When ZnGa2O4 (Fd-3m) is measured, the thermal conductivity is 22.9 W/(m K) (single crystal, 295 K, 2-omega method). According to Boltzmann equation in the hybrid HSE06, ZnGa2O4 spinel (temperature: 300) has an average lattice thermal conductivity at 300 K from the Boltzmann transport equation (HSE06) of 23.33 W m⁻¹ K⁻¹, a phonon thermal conductivity κph at 300 K in the direction of poorest heat conduction, calculated with HSE06 of 23.3 W m⁻¹ K⁻¹, a ratio of maximum to minimum directional lattice thermal conductivity at 300 K from the Boltzmann transport equation with HSE06 of 1.00, a mode-averaged relative phonon linewidth ⟨Γ/ω⟩ (HSE06 + BTE, 300 K) of 1.59 % and a proportion of lattice thermal conductivity due to interband phonon tunnelling at 300 K (Boltzmann transport, HSE06) of 3.15 %.

At the Boltzmann equation in the hybrid HSE06 level, Zr2Ta2O9 in P2/m (temperature: 300, grain: 20) shows an average lattice thermal conductivity at 300 K from the Boltzmann transport equation (HSE06) of 8.92 W m⁻¹ K⁻¹, a HSE06-BTE phonon thermal conductivity at 300 K, minimised over all directions of 3.18 W m⁻¹ K⁻¹, a ratio of maximum to minimum directional lattice thermal conductivity at 300 K from the Boltzmann transport equation with HSE06 of 4.03, a mode-averaged relative phonon linewidth ⟨Γ/ω⟩ (HSE06 + BTE, 300 K) of 2.30 %, a proportion of lattice thermal conductivity due to interband phonon tunnelling at 300 K (Boltzmann transport, HSE06) of 5.00 % and a directionally averaged HSE06 κL at 300 K with 20 nm grains of 5.1 W m⁻¹ K⁻¹.

According to Boltzmann equation in the hybrid HSE06, CuAlSi2As4 in I-4 (temperature: 300, grain: 1000) has an average lattice thermal conductivity at 300 K from the Boltzmann transport equation (HSE06) of 29.04 W m⁻¹ K⁻¹, a HSE06-BTE phonon thermal conductivity at 300 K, minimised over all directions of 27.76 W m⁻¹ K⁻¹, a ratio of maximum to minimum directional lattice thermal conductivity at 300 K from the Boltzmann transport equation with HSE06 of 1.07, a mode-averaged relative phonon linewidth ⟨Γ/ω⟩ (HSE06 + BTE, 300 K) of 0.51 %, a proportion of lattice thermal conductivity due to interband phonon tunnelling at 300 K (Boltzmann transport, HSE06) of 0.35 % and a κl,avg (grain size 1000 nm, 300 K, BTE/HSE06) of 19.69 W m⁻¹ K⁻¹.

At the Boltzmann equation in the hybrid HSE06+D3 level, VF2 in P-3m1 (temperature: 300) (remark: without scattering by spins) shows an average lattice thermal conductivity at 300 K from the Boltzmann transport equation (HSE06) of 25.96 W m⁻¹ K⁻¹, a HSE06-BTE phonon thermal conductivity at 300 K, minimised over all directions of 3.78 W m⁻¹ K⁻¹ and a ratio of maximum to minimum directional lattice thermal conductivity at 300 K from the Boltzmann transport equation with HSE06 of 9.80.

At the Boltzmann equation in the hybrid HSE06 level, SrCu2O2 in I4_1/amd (temperature: 300) shows an average lattice thermal conductivity at 300 K from the Boltzmann transport equation (HSE06) of 2.44 W m⁻¹ K⁻¹, a HSE06-BTE phonon thermal conductivity at 300 K, minimised over all directions of 2.38 W m⁻¹ K⁻¹, a ratio of maximum to minimum directional lattice thermal conductivity at 300 K from the Boltzmann transport equation with HSE06 of 1.08, a mode-averaged relative phonon linewidth ⟨Γ/ω⟩ (HSE06 + BTE, 300 K) of 6.85 % and a proportion of lattice thermal conductivity due to interband phonon tunnelling at 300 K (Boltzmann transport, HSE06) of 14.34 %.

According to Boltzmann equation in the hybrid HSE06, Cs3AlO3 in P2_1/c (temperature: 300) has an average lattice thermal conductivity at 300 K from the Boltzmann transport equation (HSE06) of 0.49 W m⁻¹ K⁻¹, a HSE06-BTE phonon thermal conductivity at 300 K, minimised over all directions of 0.36 W m⁻¹ K⁻¹, a ratio of maximum to minimum directional lattice thermal conductivity at 300 K from the Boltzmann transport equation with HSE06 of 1.81, a mode-averaged relative phonon linewidth ⟨Γ/ω⟩ (HSE06 + BTE, 300 K) of 6.82 % and a proportion of lattice thermal conductivity due to interband phonon tunnelling at 300 K (Boltzmann transport, HSE06) of 42.17 %.

According to Boltzmann equation in the hybrid HSE06, CuBe2AlO4 in P-3m1 (temperature: 300) has an average lattice thermal conductivity at 300 K from the Boltzmann transport equation (HSE06) of 86.11 W m⁻¹ K⁻¹, a HSE06-BTE phonon thermal conductivity at 300 K, minimised over all directions of 55.56 W m⁻¹ K⁻¹, a ratio of maximum to minimum directional lattice thermal conductivity at 300 K from the Boltzmann transport equation with HSE06 of 1.83, a mode-averaged relative phonon linewidth ⟨Γ/ω⟩ (HSE06 + BTE, 300 K) of 0.40 % and a proportion of lattice thermal conductivity due to interband phonon tunnelling at 300 K (Boltzmann transport, HSE06) of 0.35 %.

According to Boltzmann equation in the hybrid HSE06, CaNiCo2O6 in P-31m (temperature: 300) has an average lattice thermal conductivity at 300 K from the Boltzmann transport equation (HSE06) of 38.71 W m⁻¹ K⁻¹, a HSE06-BTE phonon thermal conductivity at 300 K, minimised over all directions of 9.23 W m⁻¹ K⁻¹, a ratio of maximum to minimum directional lattice thermal conductivity at 300 K from the Boltzmann transport equation with HSE06 of 5.79, a mode-averaged relative phonon linewidth ⟨Γ/ω⟩ (HSE06 + BTE, 300 K) of 0.46 % and a proportion of lattice thermal conductivity due to interband phonon tunnelling at 300 K (Boltzmann transport, HSE06) of 1.12 %.